* B2 cobalt monoaluminide in Pm3̄m, cubic, +1.2% [110]/[001] shear strain: PET-MAD-S 1.6 (machine-learned potential) (remark: without LO-TO splitting) ω_max(Γ) 362 1/cm
* Mo₂Co₃Pt in P6̄m2, hexagonal: MACE-MPA-0 (machine-learned potential) ΔH_f 0.10 eV atom⁻¹
* FeIn2 in Fmmm, on the lattice of FeSn2: PBEsol density of electronic states g(E) within roughly 0.4 eV on either side of the Fermi level 0.720 states/eV per atom, maximum zone-centre vibrational frequency of the computational cell 237.5 1/cm, largest on-site spin moment 1.901 Bohr magnetons
* CsCdAs in P4/nmm, tetragonal: r2SCAN cell volume per atom 32.0 Å³ per atom
* MgCdSeS in P1, triclinic: PBEsol mean high-frequency relative permittivity 5.918, direction-averaged n(0) 2.433
* Ta₂NbMn₃Co₃Ga₃ in Imm2, orthorhombic: HSE06 cell volume per atom 12.7 Å³ per atom
* BaAg₂SiS₄ in I222, orthorhombic: mTASK calculated bandgap energy 2.26 eV; vs experimental value: BaAg2SiS4 (I-42m): band gap 2.2 eV (powder, diffuse reflectance)
* ordered Ta₁.₅Nb₀.₅C in Pm, monoclinic: PET-OMAD-S (machine-learned potential) (remark: without LO-TO splitting) ω_max(Γ) 695 1/cm
* La2CdCu in P4/mmm: PET-OMat-S (machine-learned potential) G_H 18.76 GPa, Hill-averaged Young's modulus 49.51 GPa, second-order elastic constant C11 66.34 GPa, second-order elastic constant C12 36.82 GPa, second-order elastic constant C13 35.63 GPa, second-order elastic constant C33 62.74 GPa
* Ta₂Mo₃Ni in R3̄m, rhombohedral: HSE06 density of electronic states g(E) within roughly 0.2 eV on either side of the Fermi level 1.002 states/eV per atom
* TaNb2HfC4 in P3m1: BEEF-vdW ΔH_f -0.21 eV atom⁻¹
* Fe8Co2GaSn in I4/mmm: PET-OMat-S (machine-learned potential) (remark: without LO-TO splitting) ω_max(Γ) 283 1/cm
* ReVB₂ in Amm2, orthorhombic: PBEsol ΔH_f -0.62 eV atom⁻¹
* monoclinic tungstia in P2₁/c, monoclinic, uniaxial [010] strain of +3%: r2SCAN0+SOC (remark: doubtful: the cells may differ in a second way, such as a distortion that only some of them made, so their differences needn't come from the stated change) calculated bandgap energy 3.70 eV; vs experimental value: unstrained WO3 (monoclinic I (γ), P21/c): band gap 2.71 eV (quasi-cubic-like crystals, nearly equal {002}, {200}, {020} facets)
* yttrium orthoniobate in P2/c, monoclinic, uniaxial [100] strain of +2.4%: SOGGA strain energy 4.883 meV/atom, longitudinal stress in uniaxial tension (+) or compression (−) 5.684 GPa
* ZnAl2O4 spinel in Fd-3m, -1.5% biaxial strain in the (001) plane: PET-MAD-S 1.6 (machine-learned potential) cell volume per atom 9.3 Å³ per atom; vs experimental value: unstrained ZnAl2O4 (Fd-3m): volume 9.44 Å³/atom (diffraction)
* TiAl in Fd-3m: vdW-DF2 density of electronic states g(E) within roughly 0.2 eV on either side of the Fermi level 1.149 states/eV per atom, Fermi-surface average of v_F 2.751 10⁵ m/s, spin polarization P close to the Fermi level -22.89 %, largest on-site spin moment 0.804 Bohr magnetons
* Cd₄SSeTe₂ in R3m, rhombohedral, ε_biax = -1% in the (0001) plane: Stillinger-Weber (force field) (remark: without LO-TO splitting) ω_max(Γ) 348 1/cm
* SrGa₂Se₂Te₂ in Cccm, orthorhombic, using the BaGa₂Se₂Te₂ cell parameters: r2SCAN mean nearest-neighbour distance 2.646 Å, mean distance between the strontium site and the 8 closest atoms 3.509 Å
* Ti4C5 in I4/m, on the lattice of Ti4O5: MACE-MPA-0 (machine-learned potential) (remark: without LO-TO splitting) ω_max(Γ) 645 1/cm
* TiNiAl in P6₃/mmc, hexagonal: MACE-MPA-0 (machine-learned potential) G_H 53.46 GPa, Hill-averaged Young's modulus 141.3 GPa, second-order elastic constant C11 260.2 GPa, second-order elastic constant C12 117.3 GPa, second-order elastic constant C13 85.99 GPa, second-order elastic constant C33 148.6 GPa
* CdHg₄Se₃Te₂ in Imm2, orthorhombic, ε_biax = +1.6% in the (001) plane: r2SCAN cell volume per atom 32.0 Å³ per atom
* Ni₃PtAl₄ in Pmmm, orthorhombic: PBEsol Debye temperature from elastic wave velocities 419.4 K
* Hf₂N₂Se in P6₃/mmc, hexagonal: r2SCAN ΔH_f -1.90 eV atom⁻¹